Calculated properties

W2MoS5Se, sheet, -0.5% uniaxial strain along a shortest lattice vector; PBEsol; a-axis length 5.452 Å; b-axis lattice constant 9.503 Å; average nearest-neighbour interatomic distance 2.405 Å; thickness t measured between outermost atomic centres 3.292 Å; shortest S–neighbor distance in the first coordination shell 2.389 Å; maximum distance from S to its first-shell neighbors 2.401 Å
PbSi3C3Sn in #156, +1.6% biaxial strain in the (0001) plane; r2SCAN+rVV10; a-axis length 3.171 Å; unit-cell parameter c 14.27 Å; ρ_calc 5.961 g/cm^3; average nearest-neighbour interatomic distance 2.063 Å; shortest C–neighbor distance in the first coordination shell 1.904 Å; maximum distance from C to its first-shell neighbors 1.924 Å
VTiO4 in #26; PBE; a-axis length 3.808 Å; b-axis lattice constant 8.798 Å; unit-cell parameter c 5.909 Å; ρ_calc 2.731 g/cm^3; average nearest-neighbour interatomic distance 1.825 Å; shortest O–neighbor distance in the first coordination shell 1.746 Å
diplatinum silicide in #139, +2.4% biaxial strain in the (110) plane; PBE; a-axis length 3.993 Å; unit-cell parameter c 6.164 Å; ρ_calc 14.15 g/cm^3; average nearest-neighbour interatomic distance 2.522 Å; shortest Si–neighbor distance in the first coordination shell 2.522 Å; maximum distance from Si to its first-shell neighbors 2.522 Å [measured: unstrained Pt2Si (α, ZrH2 type, I4/mmm): a = 3.933, c = 5.91 Å (at 34 at.% Si), density = 15.196 g/cm³ (at 34 at.% Si, X-ray density)]
Pd6PtEu3B2 in #166; PBE+U; a-axis length 5.613 Å; unit-cell parameter c 23.29 Å
Al2AsSb in #160; PBE; a-axis length 4.227 Å; unit-cell parameter c 20.75 Å; ρ_calc 3.890 g/cm^3; average nearest-neighbour interatomic distance 2.541 Å
V2O2Se in I41md, at 4.5 GPa; PBEsol; a-axis length 5.365 Å; unit-cell parameter c 8.714 Å; ρ_calc 5.637 g/cm^3; average nearest-neighbour interatomic distance 1.984 Å; shortest V–neighbor distance in the first coordination shell 1.877 Å; maximum distance from V to its first-shell neighbors 1.886 Å
Ga8CoY2 in #123, -2% uniaxial strain along [001]; PBE; a-axis length 4.268 Å; unit-cell parameter c 10.93 Å; ρ_calc 6.629 g/cm^3; average nearest-neighbour interatomic distance 2.757 Å; shortest Ga–neighbor distance in the first coordination shell 2.487 Å; maximum distance from Ga to its first-shell neighbors 3.018 Å [measured: unstrained Ga8CoY2 (tetragonal Ho2CoGa8 type, P4/mmm): a = 4.249, c = 11.053 Å (powder XRD)]
Ti3Zr2N5 in #166; PBE; a-axis length 3.114 Å; unit-cell parameter c 37.96 Å; ρ_calc 6.189 g/cm^3; average nearest-neighbour interatomic distance 2.179 Å; shortest Ti–neighbor distance in the first coordination shell 2.156 Å; maximum distance from Ti to its first-shell neighbors 2.163 Å
barium dioxide in #62; r²SCAN; a-axis length 8.601 Å; b-axis lattice constant 5.367 Å; unit-cell parameter c 4.331 Å; ρ_calc 5.626 g/cm^3; average nearest-neighbour interatomic distance 1.813 Å; shortest O–neighbor distance in the first coordination shell 1.468 Å [measured: BaO2 (tetragonal, I4/mmm): density = 5.43 g/cm³]
dialuminum trisulfide in #9, -4.5% biaxial strain in the (001) plane; PBEsol; a-axis length 10.66 Å; b-axis lattice constant 6.117 Å; unit-cell parameter c 6.979 Å; ρ_calc 2.530 g/cm^3; average nearest-neighbour interatomic distance 2.207 Å; shortest S–neighbor distance in the first coordination shell 2.165 Å [measured: unstrained Al2S3 (wurtzite): density = 2550 kg/m³, or 2.55 g/cm³]
diantimony triselenide in #62, +0.75% uniaxial strain along [010]; PBE+D3(BJ); a-axis length 11.65 Å; b-axis lattice constant 4.019 Å; unit-cell parameter c 11.28 Å; ρ_calc 6.042 g/cm^3; average nearest-neighbour interatomic distance 2.693 Å; shortest Sb–neighbor distance in the first coordination shell 2.641 Å [measured: Sb2Se3 (Pnma): a = 11.68 Å (300 K, on the paper's own axes); unstrained Sb2Se3 (Pnma): density = 5.848 g/cm³]
ScGe2NbO6 in #38; PBE; a-axis length 7.926 Å; b-axis lattice constant 5.883 Å; unit-cell parameter c 6.019 Å; ρ_calc 4.486 g/cm^3; average nearest-neighbour interatomic distance 1.928 Å; shortest Nb–neighbor distance in the first coordination shell 1.823 Å
GaZnHgSb2 in #10; PBE; a-axis length 4.440 Å; b-axis lattice constant 4.241 Å; unit-cell parameter c 7.402 Å; ρ_calc 7.209 g/cm^3; average nearest-neighbour interatomic distance 2.880 Å; cell angle beta (conventional cell) 106.8 degrees
zinc-blende aluminum monophosphide in #216; PBE; a-axis length 5.511 Å; ρ_calc 2.299 g/cm^3; average nearest-neighbour interatomic distance 2.387 Å; minimum Al–neighbor distance d_min 2.387 Å [measured: a = 5.44 Å (zincblende), density = 2.401 g/cm³ (zincblende)]
Hg2SSe in #156, -1% biaxial strain in the (0001) plane; PBE; a-axis length 4.293 Å; unit-cell parameter c 7.162 Å; ρ_calc 7.441 g/cm^3; average nearest-neighbour interatomic distance 2.620 Å; shortest Se–neighbor distance in the first coordination shell 2.681 Å; maximum distance from Se to its first-shell neighbors 2.713 Å
rutile germanium(IV) oxide, at 5 GPa; PBEsol; a-axis length 4.388 Å; unit-cell parameter c 2.877 Å; ρ_calc 6.274 g/cm^3; average nearest-neighbour interatomic distance 1.878 Å; shortest Ge–neighbor distance in the first coordination shell 1.878 Å; maximum distance from Ge to its first-shell neighbors 1.896 Å [measured: GeO2 (rutile, P42/mnm) at ambient pressure: a = 4.39, c = 2.86 Å; GeO2 (α, tetragonal, P42/mnm) at ambient pressure: density = 6.239 g/cm³ (293 K)]
γ-gallium monoselenide in #160, +3% biaxial strain in the (0001) plane; PBE+D3(BJ); a-axis length 3.893 Å; unit-cell parameter c 23.30 Å; ρ_calc 4.844 g/cm^3; average nearest-neighbour interatomic distance 2.485 Å; shortest Ga–neighbor distance in the first coordination shell 2.456 Å; maximum distance from Ga to its first-shell neighbors 2.515 Å [measured: unstrained GaSe (phase not stated): density = 5 g/cm³; unstrained GaSe (γ, R3m): a = 3.755, c = 23.92 Å]
trimanganese carbide in #63, at 6 GPa; PBE (remark: doubtful); a-axis length 2.608 Å; b-axis lattice constant 8.261 Å; unit-cell parameter c 6.644 Å; ρ_calc 8.204 g/cm^3; average nearest-neighbour interatomic distance 1.976 Å; ⟨dNN⟩ (Mn site, 2-fold coordination) 1.976 Å [measured: Mn3C (Pnma) at ambient pressure: density = 7.53 g/cm³ (X-ray)]
Cd4CaBaSb4 in #10, +1.5% uniaxial strain along [010]; PBE; a-axis length 7.883 Å; b-axis lattice constant 4.879 Å; unit-cell parameter c 8.236 Å; ρ_calc 5.841 g/cm^3; average nearest-neighbour interatomic distance 3.006 Å; shortest Ca–neighbor distance in the first coordination shell 3.313 Å
MoWHf2N4 in #12, at 4.5 GPa; r²SCAN; a-axis length 12.63 Å; b-axis lattice constant 2.926 Å; unit-cell parameter c 5.070 Å; ρ_calc 13.41 g/cm^3; average nearest-neighbour interatomic distance 2.207 Å; shortest Hf–neighbor distance in the first coordination shell 2.235 Å
lithium orthotellurate in #148, +2.4% biaxial strain in the (0001) plane; PBE; a-axis length 5.932 Å; unit-cell parameter c 13.39 Å; ρ_calc 3.239 g/cm^3; average nearest-neighbour interatomic distance 1.967 Å; shortest Li–neighbor distance in the first coordination shell 1.972 Å; maximum distance from Li to its first-shell neighbors 2.183 Å [measured: unstrained Li6TeO6 (R-3): a = 7.922, c = 6.956 Å (diffraction)]
Al4CuNiPt2 in #38; PBE; a-axis length 3.087 Å; b-axis lattice constant 5.979 Å; unit-cell parameter c 11.93 Å; ρ_calc 9.356 g/cm^3; average nearest-neighbour interatomic distance 2.575 Å; shortest Pt–neighbor distance in the first coordination shell 2.616 Å
RuVO4 in Cmmm, +1% biaxial strain in the (001) plane; PBEsol; a-axis length 6.585 Å; b-axis lattice constant 6.687 Å; unit-cell parameter c 2.723 Å; ρ_calc 5.982 g/cm^3; average nearest-neighbour interatomic distance 1.911 Å; shortest V–neighbor distance in the first coordination shell 1.896 Å